Simulation summary

We ran r2SCAN+D3(BJ) on Rb2BiSbO4 (C2) and found that its mean electronic relative permittivity is 3.676 and its long-wavelength refractive index (mean over directions) is 1.917.
When TaNb3Ru6 intermetallic (Amm2) is calculated with r²SCAN, the volume is 15.6 Å³ per atom.
When Cd4SnS5 (Imm2) is calculated with r2SCAN+D3(BJ), the volume is 26.5 Å³ per atom.
We ran r²SCAN on defect stannite zinc selenogallate and found that its volume is 24.0 Å³ per atom.
We ran r²SCAN on Hg2SnGeP4 (I-4) and found that its computed band gap is 0.17 eV.
We ran RPA@r2SCAN on NaCl-type gallium monophosphide and found that its formation energy is -0.04 eV per atom. In the lab, GaP (cubic, F-43m) shows a formation enthalpy of -102.5 kJ/mol (298 K).
When K2PbHfTe4 (potassium lead hafnium telluride) (P2/m) (at 2 GPa) is calculated with HSE06, the volume is 33.3 Å³ per atom.
When AgCuB2S2Se2 (C2) is calculated with GGA-PBEsol, the longitudinal speed of sound in a polycrystal is 5.289 km/s, the transverse speed of sound in a polycrystal is 2.574 km/s and the elastic Debye temperature is 341.1 K.
We ran GGA-PBEsol on Co3RuPd4Si4 (cobalt ruthenium palladium silicide) (I-42m) and found that its volume is 12.9 Å³ per atom.
When HfTa3In8 intermetallic (I4/mmm) is calculated with HSE03, the density of states within about 0.4 eV of the Fermi level is 0.382 states/eV per atom.
We ran r²SCAN on zinc-blende magnesium telluride (+0.8% biaxial strain in the (001) plane) and found that its lowest optical phonon at the zone centre (negative if imaginary) is 235.1 cm⁻¹, its mean lattice thermal conductivity at 300 K is 19.39 W/(m K), its lattice thermal conductivity across the c axis at 300 K is 19.20 W/(m K), its lattice thermal conductivity along the c axis at 300 K is 19.76 W/(m K) and its mean lattice thermal conductivity at 300 K with a single isotope of each element is 20.65 W/(m K).
When LaZr2Zn intermetallic (P4/mmm) is calculated with GGA-PBEsol, the phonon-limited resistivity at 300 K is 43.5 μΩ cm.
When Al3InP3As (P3m1) (on the lattice of InAl3P3Sb) is calculated with LAK, the computed band gap is 2.10 eV.
We ran LDA on AlBN2 (Cm) (+1% biaxial strain in the (100) plane, other dimensions held) and found that its computed band gap is 2.78 eV.
When chalcopyrite zinc tin nitride is calculated with HSE06, the lattice constant a is 4.749 Å, the lattice constant c is 9.558 Å, the density is 6.536 g/cm³, the mean distance to the nearest neighbour is 2.060 Å, the shortest distance from Sn to its first shell of neighbours is 2.059 Å and the longest distance from Sn to its first shell of neighbours is 2.059 Å.
When KZnP (potassium zinc phosphide) (P63/mmc) is calculated with PET-OMat-S+D3(BJ) (machine-learned potential), the volume is 23.8 Å³ per atom. When it is measured, the volume is 24.48 Å³/atom (diffraction).